First-principles data

Crystal & Symmetry & Case & Functional & Remark & Result & expt. \\
\hline
SnS2 & Fd-3m & at 2 GPa & B1WC & - & theoretical E$_g$ 2.11 eV & SnS2 (2H) at ambient pressure: band gap = 2.18 eV \\
Hg$_2$Zn$_3$Se$_3$Te$_2$ & Cm & - & HSE06 & - & mean distance d$_{avg}$ of the 4 nearest atoms from the Hg site 2.724 Å & - \\
Zn$_7$S$_5$Se$_2$ & C2/m & - & MACE-MPA-0 (machine-learned potential) & - & E$_{form}$ -0.47 eV atom⁻¹ & - \\
Zn8SeS3Te4 & C2 & - & PBEsol & - & theoretical E$_g$ 1.34 eV & - \\
In3Ga2As3Sb2 & I-4m2 & - & WC & doubtful: it includes the strain energy of another functional's geometry & E$_{form}$ -0.16 eV atom⁻¹ & - \\
tungstia & P$\bar{4}$2$_1$m & - & MACE-MPA-0 (machine-learned potential) & - & mean atomic volume 14.5 Å^3/atom & WO3 (P21/c): volume = 13.22 Å³/atom (diffraction) \\
LaSc3As4Se4 & Pm & - & HSE06 & - & theoretical E$_g$ 0.38 eV & - \\
Y$_2$Ru$_3$RhB$_4$C$_2$ & C222 & fixed Y$_2$Co$_3$RhB$_4$C$_2$ cell & PBEsol & - & theoretical E$_g$ 0.00 eV & - \\
Co$_2$Fe$_5$Ni$_5$ & C2/m & - & SevenNet-0 (machine-learned potential) & - & wavenumber of the lowest-lying optical phonon at the Brillouin zone centre (negative if imaginary) 119.8 1/cm & - \\
HfZrSiGe & P21/m & - & r²SCAN & - & electronic DOS in a window of about ±0.2 eV centered on the Fermi energy 0.286 states/eV per atom & - \\
C8H8BrNO2 & P21 & - & DD-RSH-CAM & - & theoretical smallest valence-to-conduction band gap at the same k-point 5.361 eV & - \\
Cs$_2$KRbMg$_2$Cd$_2$Sb$_4$ & Fmm2 & uniaxial strain ε = +1.2% along [100] & HSE06 & - & theoretical smallest valence-to-conduction band gap at the same k-point 0.845 eV; orientationally averaged effective hole mass (harmonic average) 0.395 m_e; E(ε) − E(0) 0.681 meV/atom; uniaxial stress (+ tensile, − compressive) 0.507 GPa & - \\
MnRh & Pm$\bar{3}$m & - & LDA & - & total magnetic moment per atom 1.98 μB per atom & - \\
CaMgAl4 & F-43m & - & OFR2 & - & mean atomic volume 19.6 Å^3/atom & - \\
TaPd$_2$Cu & P4/mmm & - & PET-OMat-S (machine-learned potential) & without LO-TO splitting & maximum zone-center phonon frequency (no LO-TO splitting) 209 1/cm & - \\
TlHBr$_2$ & I4/mcm & - & PBEsol & - & incompressibility 18 GPa & - \\